Computed values

At the r²SCAN level, hexagonal Gd1 Hg3 (space group P63/mmc, #194) shows an atomic volume of 23.8 Å3/atom.

At the r²SCAN level, triclinic Pd1 Pt4 Zn1 (space group P-1, #2) shows an atomic volume of 14.9 Å3/atom.

At the r2SCAN+rVV10 level, Tl2MnZr2Se6 (space group C2/m) shows an atomic volume of 27.2 Å3/atom.

At the r2SCAN+rVV10 level, orthorhombic Fr2 Ni3 S4 (space group Fmmm, #69) shows an atomic volume of 24.6 Å3/atom.

According to r²SCAN, hexagonal Au2 In1 Y1 (space group P63/mmc, #194) has an atomic volume of 21.7 Å3/atom. Measurements on Au2 In1 Y1 (Fm-3m) find a volume of 20.58 Å³/atom (diffraction).

According to r²SCAN, tetragonal Ni1 Ru1 Sc1 Y1 (space group P4mm, #99) has an atomic volume of 17.6 Å3/atom.

At the r2SCAN+rVV10 level, C6H18CoHgN4Sb2Se5 (space group P-1) shows an atomic volume of 12.3 Å3/atom. Measurements on it find a volume of 12.55 Å³/atom (296 K, diffraction).

According to r²SCAN, tetragonal Fe1 Hf3 Pt12 (space group P4/mmm, #123) has an atomic volume of 15.7 Å3/atom.

According to r²SCAN, monoclinic Ag5 F1 S2 (space group Cm, #8) has an atomic volume of 17.8 Å3/atom.

According to r²SCAN, monoclinic C1 Ge1 K1 O7 P1 (space group P21, #4) has an atomic volume of 12.8 Å3/atom.

At the r²SCAN level, tetragonal Ag3 Ca5 (space group I4/mcm, #140) shows an atomic volume of 29.6 Å3/atom. In experiments on it, the volume is 30.32 Å³/atom (diffraction).

At the r2SCAN+U level, orthorhombic Ag1 Cu1 F8 Ni2 (space group Cmmm, #65) shows an atomic volume of 12.0 Å3/atom.

According to r²SCAN, orthorhombic Ag1 Sr1 Zn1 (space group Pnma, #62) has an atomic volume of 24.5 Å3/atom.

According to r²SCAN, WMo3 (space group P4/mmm) has an atomic volume of 15.7 Å3/atom.

At the r²SCAN level, orthorhombic Mo1 Ni6 Pt1 (space group Fmmm, #69) shows an atomic volume of 11.7 Å3/atom.

At the r2SCAN+rVV10 level, triclinic C14H19N7 (space group P-1, #2) shows an atomic volume of 8.9 Å3/atom.